Task: estimate the r²SCAN result for cadmium gallate (space group R3m, No. 160).
Answer: shear modulus (Hill average) 51.37 GPa, Young's modulus (Hill average) 140.5 GPa, elastic constant C11 266.9 GPa, elastic constant C12 136.0 GPa and elastic constant C13 121.6 GPa

Task: estimate the MACE-MPA-0 (machine-learned potential) result for NbIr2Co (space group Amm2, No. 38).
Answer: bulk modulus 295 GPa

Task: estimate the vdW-DF3-opt2 result for La2SbTe (space group Cmme).
Answer: density of states within about 0.4 eV of the Fermi level 0.475 states/eV per atom

Task: estimate the OFR2 result for Mn2AlPt (space group P4/mmm, No. 123) (remark: not the ground state).
Answer: net magnetic moment 1.8 μB/atom

As measured, C5H5NO (P41212) at ambient pressure has a volume of 9.10 Å³/atom (295 K, diffraction).
Q: What does r2SCAN+D3(BJ) give for C5H5NO (space group P41212, No. 92) (under 4 GPa)?
A: The volume is 8 Å³/atom.

Task: estimate the HSE06 result for YRu2GeP (space group I4mm).
Answer: density of states within about 0.2 eV of the Fermi level 0.269 states/eV per atom

Q: What does r²SCAN give for Zr3Ir2Cu (space group Cmmm) (-4.5% uniaxial strain along [001])?
A: The density of states within about 0.2 eV of the Fermi level is 0.671 states/eV per atom and the uniaxial stress, positive in tension is -1.384 GPa.

Q: What does vdW-DF3-opt1 give for C6H5AsO3 (space group P21/m, No. 11) (under 1 GPa) (remark: doubtful)?
A: The hole mass (harmonic mean over directions) is 2.916 m_e.

Task: estimate the HSE06 result for Ga3AlN2As2 (space group Pm).
Answer: density of states within about 0.2 eV of the Fermi level 0.010 states/eV per atom

Q: What does r²SCAN give for Zn3Mg2S4Se (space group I-4m2, No. 119)?
A: The volume is 21 Å³/atom.

Task: estimate the MACE-MPA-0 (machine-learned potential) result for CoAl2Sn2 (space group C2/m).
Answer: formation energy 0.0 eV/atom

Task: estimate the HSE06 result for Sr2CdSeO6 (space group Fm-3m, No. 225).
Answer: volume 13 Å³/atom

Task: estimate the PBEsol result for AuPd2InSn4 (space group P-3m1, No. 164).
Answer: formation energy -0.3 eV/atom

Q: What does r2SCAN+rVV10 give for Hf4SnS4Se6 (space group P3m1) (+2% uniaxial strain along [1-100])?
A: The mean transverse strain is -0.408 %.

Q: What does vdW-DF-cx give for TlAlF6 (space group R-3, No. 148)?
A: The volume is 13 Å³/atom.

Task: estimate the PET-OMat-S+D3(BJ) (machine-learned potential) result for C8H10 (space group Pbca, No. 61) (-4.5% biaxial strain in (100), no Poisson relaxation).
Answer: energy relative to the unstrained cell 2.714 meV/atom and mean in-plane stress, positive in tension -1.254 GPa